Within band alignment (HSE06, as a correction to r²SCAN+rVV10), a (301)-oriented surface of cubic potassium lead oxide (K2Pb2O3) (I213) (against: GaAs) (remark: from the mean of two faces 0.3 eV apart; about 1.0 eV less on a face of like energy) is found to have a conduction-band discontinuity with respect to GaAs (HSE06 hybrid functional, lowest-energy surface) of 2.83 eV.

The (010) surface of CuGaCOCl4 (P-1) was studied in r²SCAN+rVV10 (remark: perhaps lowered by a distortion), where its surface energy γ equals 0.10 J m-2.

Dy5Cr(BO3)6 (P-3) was studied in r²SCAN, where its V/N equals 11.3 Å^3/atom.

The (201) surface of KCdAlP2 (P2/m) was studied in r²SCAN, where its surface energy γ equals 0.50 J m-2.

The (010) surface of HgBe2Te3 (Pmn21) was studied in r²SCAN+rVV10, where its valence band maximum below the vacuum level equals 4.88 eV.

trigonal dysprosium copper sulfide (Dy4Cu6S9) (P-3m1) was studied in r²SCAN, where its V/N equals 19.3 Å^3/atom.

Within r²SCAN+U, Ni15O16 (I4/mmm) is found to have a formation enthalpy of -1.18 eV per atom.

rhombohedral lanthanum scandium zinc silicide (La11ScZn12Si12) (R32) was studied in r²SCAN, where its crystal density equals 5.61 g/cm³, its signed distance to the hull of all other phases (positive above) equals 26 meV/atom, its E_coh equals 4.05 eV per atom and its density of states at the Fermi level equals 0.51 per eV per atom.

cubic silver vanadium telluride (Ag3VTe4) (P-43m) was studied in r²SCAN+rVV10, where its V/N equals 31.6 Å^3/atom.

Within r²SCAN, the (10-2) triclinic Ge3Lu8O20Ru surface (P1) is found to have a surface energy γ of 1.05 J m-2.

Tc3C2 (P63/mmc) was studied in r²SCAN, where its V/N equals 10.7 Å^3/atom.

Within r²SCAN+rVV10, monoclinic potassium barium tantalum oxide (K3Ba2TaO6) (C2/m) is found to have a magnetization M of 0.00 μ_B/atom.

Experiment gives Ni0.75Pd0.25 (alloy, Fm-3m) a saturation moment per atom of 0.59 μB. hexagonal Ni-Pd compound Ni3Pd (P63/mmc) was studied in r²SCAN, where its magnetization M equals 0.64 μ_B/atom.

Within GGA-PBEsol, hexagonal HfN2SbTi2 (P63/mmc) is found to have a V/N of 13.2 Å^3/atom.

In the lab, TiPd3 (P63/mmc) shows a formation enthalpy of -260 kJ/mol. tetragonal Ti-Pd compound TiPd3 (I4/mmm) was studied in r²SCAN, where its formation enthalpy equals -0.62 eV per atom.

Within r²SCAN+D4, orthorhombic ClCu3O (Cmme) is found to have a formation enthalpy of -0.50 eV per atom.